According to PBEsol, indium aluminum oxide (InAlO3) (P63/mmc, hexagonal) (+1% isotropic strain within the (0001) plane) has a calculated smallest direct gap of 2.510 eV.
At the PBE level, FeGa3 (iron trigallide) (P42/mnm, tetragonal) (-1.5% isotropic strain within the (001) plane) shows a lattice constant a of 6.173 Å, a lattice constant c of 6.664 Å, a density of 6.932 g/cm³, a mean distance to the nearest neighbour of 2.363 Å, a shortest distance from Ga to its first shell of neighbours of 2.331 Å and a longest distance from Ga to its first shell of neighbours of 2.495 Å. In the lab, unstrained FeGa3 (P42/mnm) shows a = 6.266, c = 6.559 Å (Guinier X-ray powder diffraction).
At the LDA level, ordered Nb0.5Ta0.5Ge (P4/mmm, tetragonal) shows an elastic constant C13 of 46.43 GPa, an elastic constant C33 of 401.9 GPa, an elastic constant C44 of 27.98 GPa, a Poisson's ratio (Hill average) of 0.327, a longitudinal speed of sound in a polycrystal of 5.022 km/s and a transverse speed of sound in a polycrystal of 2.549 km/s.
According to r2SCAN, cadmium mercury zinc telluride (CdHg2ZnTe4) (Pmm2, orthorhombic) (under uniaxial strain of -1.2% in the [001] direction) has an energy relative to the unstrained cell of 0.417 meV/atom and a uniaxial stress, positive in tension of -0.314 GPa.
According to PBEsol, Cd2Mg3S3Se2 (R3m, rhombohedral) has a hole mass (harmonic mean over directions) of 0.500 m_e.
According to WC, zinc-blende SiGe (F-43m) (remark: doubtful: it includes the strain energy of another functional's geometry) has an energy relative to the Pmma order of 8.286 meV/atom.
According to r2SCAN, ordered In0.5Al0.5Sb (P-4m2, tetragonal) (at 4 GPa) has a volume of 30 Å³/atom.
At the PBE+U level, mercury cobalt fluoride (HgCoF4) (Pbcn, orthorhombic) shows a volume of 14 Å³/atom.
At the PBE level, Ba2Sb2O5 (P21/c, monoclinic) (+2% isotropic strain within the (001) plane) shows a volume of 19 Å³/atom.
At the PBE+D3(BJ) level, 2H-stannic sulfide (P-3m1, trigonal) (-1.2% isotropic strain within the (0001) plane) shows a volume of 22 Å³/atom.
At the PBEsol level, a free-standing 2D crystal of SnO (tin(II) oxide) (uniaxial strain of +1.6% in the sheet plane, transverse to the shortest primitive vector) shows an energy relative to the unstrained cell of -0.133 meV/atom and a uniaxial stress, positive in tension of -0.081 N/m.
According to PBE+D3(BJ), NbOI2 (niobium oxydiiodide) (C2, monoclinic) (under uniaxial strain of -1% in the [001] direction) has a lowest optical phonon at the zone centre (negative if imaginary) of 53.75 cm⁻¹.
At the PBEsol level, Ga2InP2As (Imm2, orthorhombic) (under uniaxial strain of -2.4% in the [100] direction) shows an energy relative to the unstrained cell of 4.643 meV/atom and a uniaxial stress, positive in tension of -2.784 GPa.
According to AM05, rock-salt rubidium iodide has a calculated smallest direct gap of 3.846 eV. In the lab, it shows a band gap of 6.37 eV.
At the HSE06 level, lead tin titanium oxide (PbSnTi2O6) (P4/mmm, tetragonal) shows a calculated band gap of 2.2 eV.
At the r2SCAN level, HfTaNbZrO8 (Cmm2, orthorhombic) (+3% strain along the [100] axis, no transverse cell relaxation) (remark: doubtful) shows a density of states within about 0.4 eV of the Fermi level of 0.501 states/eV per atom.
According to GFN1-xTB (tight binding), Ga3PAs2 (Cm, monoclinic) (under uniaxial strain of -2% in the [010] direction) has a volume of 23 Å³/atom.
According to PBEsol, strontium lead titanium oxide (SrPbTi2O6) (I-42m, tetragonal) (at 8 GPa) has a change in volume of -3.872 %.
According to PBEsol, intermetallic CrFe2 (Fmmm, orthorhombic) has a volume of 11 Å³/atom.
According to PBE+D3(BJ), Ga2TeSe (P-6m2) (+2% uniaxial strain along [11-20]) has a volume of 28 Å³/atom.
According to PBE, TiSi3Ge4 (P-43m) has a volume of 23 Å³/atom.
At the HSE06@PBE level, PbSnO2 (R3m) shows a calculated band gap of 1.7 eV.
According to PET-OMAD-S (machine-learned potential), ordered HgSe0.4Te0.6 (I-4m2, tetragonal) has an elastic constant C44 of 18.24 GPa, a Poisson's ratio (Hill average) of 0.373, a longitudinal speed of sound in a polycrystal of 2.754 km/s, a transverse speed of sound in a polycrystal of 1.240 km/s and an elastic Debye temperature of 130.7 K.
At the PBE level, lonsdaleite (carbon) (P63/mmc, hexagonal) shows an elastic Debye temperature of 2235 K. In the lab, C (diamond, Fd-3m) shows a Debye temperature of 1860 K.
At the HSE06@PBE level, indium gallium aluminum oxide (InGa2AlO6) (Cm, monoclinic) shows a calculated band gap of 4.1 eV.
At the rev-vdW-DF2 level, AlB4N4As (Cm) shows a mean distance from the As site to its 3 nearest neighbours of 2.067 Å.
At the HSE06@PBE level, calcium aluminum zirconium oxide (CaAl2ZrO6) (P4/mmm, tetragonal) (constrained to the SrAl2ZrO6 lattice) shows a calculated band gap of 3.6 eV.
At the r2SCAN+rVV10 level, a free-standing 2D crystal of barium tin oxide (BaSnO2) (remark: doubtful) shows an electron affinity of 3.2 eV.
At the PBE level, yttrium iron aluminum oxide (Y2FeAlO6) (Fm-3m, cubic) (constrained to the La2FeAlO6 lattice) shows a largest spin moment on one atom of 4.006 μB.
According to GLLB-SC, PbSi5C6 (P3m1, trigonal) has a hole mass (harmonic mean over directions) of 0.507 m_e.
At the PBEsol level, marcasite-type RuSb2 (Pnnm) (-1% biaxial strain in the (001) plane) (remark: without LO-TO splitting) shows a top optical phonon of 259 cm-1.
According to optB86b-vdW, MnSi2 (manganese disilicide) (I4/mcm, tetragonal) has a density of states within about 0.2 eV of the Fermi level of 0.594 states/eV per atom.